Calculated properties

| crystal | space group | system | method | remark | result | experiment |
|---|---|---|---|---|---|---|
| PbSi₅Ge₆ | P3m1 | arsenic substitutional on germanium (site 2 of 6), 1/18 substitution | DFT (PBE) | - | length of lattice vector a 4.028 Å; c-axis lattice parameter 20.20 Å; average distance from the dopant site to its 4 nearest neighbors 2.488 Å; relative change in volume per atom 0.172 % | - |
| Hf₂TiNb₃N₆ | P3m1 | - | DFT (r2SCAN) | - | length of lattice vector a 3.018 Å; c-axis lattice parameter 16.40 Å | - |
| ferroelectric sodium nitrite | - | sulfur substitutional on nitrogen, 1/8 substitution | DFT (PBEsol) | - | length of lattice vector a 3.511 Å; unit-cell parameter b 5.460 Å; c-axis lattice parameter 5.619 Å; average distance from the dopant site to its 2 nearest neighbors 1.519 Å; relative change in volume per atom 1.557 % | - |
| Sc₃InN₄ | C2/m | - | DFT (PBE) | - | length of lattice vector a 14.06 Å; unit-cell parameter b 3.235 Å; c-axis lattice parameter 10.65 Å | - |
| HfVTe₄ | P2/m | - | rev-vdW-DF2 | - | length of lattice vector a 6.564 Å; unit-cell parameter b 3.795 Å; c-axis lattice parameter 6.594 Å | - |
| NaCrSSe | R3m | - | DFT (PBE) | - | length of lattice vector a 3.681 Å; c-axis lattice parameter 20.03 Å | - |
| Al₂AsSb | R3m | tin substitutional on antimony, 1/7 substitution | DFT (r2SCAN) | - | length of lattice vector a 4.172 Å; c-axis lattice parameter 20.78 Å; average distance from the dopant site to its 4 nearest neighbors 2.611 Å; relative change in volume per atom -0.064 % | - |
| LiSr3SbO6 | R-3c | - | DFT (PBE) | - | length of lattice vector a 9.879 Å; c-axis lattice parameter 11.32 Å | - |
| Nb2CSn MAX phase | P63/mmc | - | DFT (r2SCAN) | - | length of lattice vector a 3.263 Å; c-axis lattice parameter 13.79 Å | a = 3.238 Å (powder, X-ray diffraction) |
| Ge₂Si₃C₃Sn₂ | P3m1 | - | DFT (r2SCAN) | - | length of lattice vector a 3.601 Å; c-axis lattice parameter 14.94 Å | - |
| InSbTe₃ | - | bismuth substitutional on tellurium (next to 3 In and 3 Sb) in a sheet, 1/12 substitution | DFT (PBE) | - | length of lattice vector a 4.319 Å; unit-cell parameter b 7.373 Å; height difference Δz between the highest and lowest atoms 7.451 Å; average distance from the dopant site to its 6 nearest neighbors 3.188 Å; areal strain based on area per atom -0.191 % | - |
| α-calcium fluoride | - | - | DFT (PBE) | - | length of lattice vector a 5.511 Å; mass per unit volume 3.098 g/cc; mean NN distance 2.387 Å; average nearest-neighbor distance around Ca (CN = 8) 2.387 Å | a = 5.464 Å (cubic), density = 3.2 g/cm³ (fluorite) |
| HfZr₄O₁₀ | I4/m | yttrium substitutional on hafnium, 1/4 substitution | DFT (PBE) | - | length of lattice vector a 8.109 Å; c-axis lattice parameter 5.126 Å; average distance from the dopant site to its 8 nearest neighbors 2.316 Å; relative change in volume per atom 0.920 % | - |
| Ga₂AsP | P3m1 | - | DFT (PBEsol) | - | length of lattice vector a 3.922 Å; c-axis lattice parameter 19.22 Å | - |
| TiCoAgAl | P4mm | Zr substituting for Ti, under -3.6% of biaxial strain in the (001) plane, 1 in 8 | DFT (PBEsol) | - | length of lattice vector a 2.738 Å; c-axis lattice parameter 7.392 Å; average distance from the dopant site to its 13 nearest neighbors 2.813 Å; relative change in volume per atom 0.842 % | - |
| HfZrO₄ (HZO) | Pc | - | DFT (PBE) | - | length of lattice vector a 5.175 Å; unit-cell parameter b 5.227 Å; c-axis lattice parameter 5.365 Å | - |
| In₅GaP₃As₃ | P3m1 | germanium substitutional on indium (site 4 of 5), 1/20 substitution | DFT-LDA | - | length of lattice vector a 4.133 Å; c-axis lattice parameter 20.22 Å; average distance from the dopant site to its 4 nearest neighbors 2.429 Å; relative change in volume per atom -0.469 % | - |
| Laves phase CsBi₂ | - | - | DFT (r2SCAN) | - | length of lattice vector a 9.758 Å | a = 9.746 Å (C15) |
| Lu₈Te | P6̄2m | - | DFT (r2SCAN) | - | length of lattice vector a 8.950 Å; c-axis lattice parameter 3.690 Å; mass per unit volume 9.907 g/cc; mean NN distance 3.209 Å; average nearest-neighbor distance around Lu (CN = 11) 3.439 Å | a = 9, c = 3.687 Å (diffraction) |
| Ga₃PAs₂ | Imm2 | - | DFT (PBEsol) | - | length of lattice vector a 3.950 Å; unit-cell parameter b 11.85 Å; c-axis lattice parameter 5.582 Å; mass per unit volume 4.960 g/cc; mean NN distance 2.388 Å; smallest interatomic separation 2.357 Å | - |
| ZB indium arsenide | - | aluminum substitutional on indium, 1/16 substitution | DFT (PBE) | - | length of lattice vector a 6.158 Å; average distance from the dopant site to its 4 nearest neighbors 2.516 Å; relative change in volume per atom -1.443 % | - |
| Ti4Mo4C5 | Cm | - | DFT (PBE) | - | length of lattice vector a 10.41 Å; unit-cell parameter b 6.093 Å; c-axis lattice parameter 6.050 Å | - |
| Sn₂GeSi₃N₈ | C2 | - | DFT (PBE) | - | length of lattice vector a 9.722 Å; unit-cell parameter b 6.924 Å; c-axis lattice parameter 6.826 Å | - |
| MoSeTe | P6̄m2 | chromium substitutional on molybdenum (next to 6 Se), 1/8 substitution | rev-vdW-DF2 | doubtful | length of lattice vector a 3.408 Å; c-axis lattice parameter 13.50 Å; average distance from the dopant site to its 6 nearest neighbors 2.491 Å; relative change in volume per atom -0.802 % | - |